First-principles data

Q: What does DFT-PBE give for NbK₂SbO₆ (Fm-3m)?
A: The theoretical density is 4.971 g/cm³, the average nearest-neighbor distance is 2.172 Å, the lattice parameter a is 8.039 Å and the average K-site bond length (first coordination sphere) is 2.842 Å.

Q: What does DFT-PBE give for Pd4GeSi3 (R3)?
A: The theoretical density is 8.076 g/cm³, the average nearest-neighbor distance is 2.571 Å, the lattice parameter a is 6.876 Å, the lattice constant c is 8.775 Å and the mean Pd-site bond distance (CN = 13) is 2.830 Å.

Task: estimate the r2SCAN+rVV10 result for ReSnSTe₃ (P3m1).
Answer: theoretical density 7.971 g/cm³, average nearest-neighbor distance 2.896 Å, lattice parameter a 3.291 Å, lattice constant c 15.99 Å and mean Sn-site bond distance (CN = 6) 3.291 Å

Task: estimate the DFT-PBEsol result for Sc₂Zn₂CdO₆ (R3m).
Answer: theoretical density 5.052 g/cm³, average nearest-neighbor distance 2.022 Å, lattice parameter a 3.366 Å, lattice constant c 43.11 Å and average Sc-site bond length (first coordination sphere) 2.100 Å

Q: What does DFT-r2SCAN give for hexagonal LaCl3 (P63/m)?
A: The theoretical density is 3.793 g/cm³, the average nearest-neighbor distance is 2.953 Å, the lattice parameter a is 7.530 Å, the lattice constant c is 4.373 Å and the mean Cl-site bond distance (CN = 11) is 3.300 Å.
In experiments on it, the density is 3.84 g/cm³ (given as specific gravity) and a = 7.478, c = 4.375 Å.

Q: What does DFT-PBEsol give for ordered Ga₁.₅Al₀.₅O₃ (R3)?
A: The theoretical density is 5.845 g/cm³, the average nearest-neighbor distance is 1.909 Å, the lattice parameter a is 4.949 Å, the lattice constant c is 13.34 Å and the mean Ga-site bond distance (CN = 6) is 2.005 Å.

Q: What does DFT-PBE give for ScAl2As3 (P-6m2)?
A: The theoretical density is 4.634 g/cm³, the average nearest-neighbor distance is 2.654 Å, the lattice parameter a is 3.785 Å, the lattice constant c is 9.348 Å and the mean As-site bond distance (CN = 6) is 2.686 Å.

Task: estimate the DFT-PBEsol result for ZrSiGe2 (P3m1).
Answer: theoretical density 4.543 g/cm³, average nearest-neighbor distance 2.489 Å, lattice parameter a 3.962 Å, lattice constant c 21.34 Å and mean Zr-site bond distance (CN = 4) 2.620 Å